Dy$_{4}$FeCd in No. 216 was studied in PBE, where its volume equals 25.2 Å³ per atom. TaPtSe$_{2}$Te$_{2}$ in No. 6 was studied in PBE+D3(BJ), where its volume equals 23.2 Å³ per atom. Within PBEsol, bixbyite gallia is found to have a volume of 10.0 Å³ per atom. Experimentally, Ga2O3 (C2/m) has a volume of 10.44 Å³/atom (273 K, diffraction). CaPbF4 in P4/nmm was studied in PET-MAD-S 1.6+D3(BJ) (machine-learned potential), where its volume equals 15.3 Å³ per atom. Within PET-OMat-S (machine-learned potential), LiC in F-43m is found to have a volume of 14.0 Å³ per atom. In the lab, LiC (Immm) shows a volume of 11.99 Å³/atom (diffraction). Fe$_{3}$Pt$_{2}$Pd$_{3}$Ag$_{4}$ in No. 10 was studied in PBEsol (remark: not the ground state), where its volume equals 14.8 Å³ per atom. ThGa in No. 62 (uniaxially strained by +0.75% along [001]) was studied in PET-MAD-S 1.6 (machine-learned potential), where its volume equals 24.9 Å³ per atom. In experiments on unstrained ThGa (Pnma), the volume is 25.58 Å³/atom (diffraction). rubidium cadmium bromide in No. 186 was studied in r2SCAN, where its volume equals 33.9 Å³ per atom. AuScO3 in C2/c was studied in PBE, where its volume equals 13.4 Å³ per atom. Within SevenNet-0 (machine-learned potential), KLaRu$_{2}$O$_{6}$ in No. 123 (uniaxially strained by -1.2% along [001]) is found to have a volume of 12.5 Å³ per atom. Within PET-OMAD-S (machine-learned potential), cubic BZO in No. 221 (uniaxially strained by +1.6% along [111]) is found to have a volume of 14.7 Å³ per atom. Experiment gives unstrained BaZrO3 (Pm-3m) a volume of 14.73 Å³/atom (diffraction). Sn$_{2}$Ge$_{5}$Se$_{7}$ in No. 12 (uniaxially strained by -1% along [001]) was studied in PBEsol, where its volume equals 22.8 Å³ per atom. TaMoSn2S8 in Pmm2 was studied in r2SCAN+D3(BJ), where its volume equals 21.1 Å³ per atom. HgZn3Se2Te2 in Pm was studied in r2SCAN, where its volume equals 27.0 Å³ per atom. tantalum(V) oxide in No. 65 (uniaxially strained by -0.8% along [001]) was studied in PBE, where its volume equals 14.0 Å³ per atom. As measured, unstrained Ta2O5 (Pmmm) has a volume of 12.73 Å³/atom (diffraction). Eu2HfTiO6 in Fm-3m was studied in PBE+U, where its volume equals 13.2 Å³ per atom.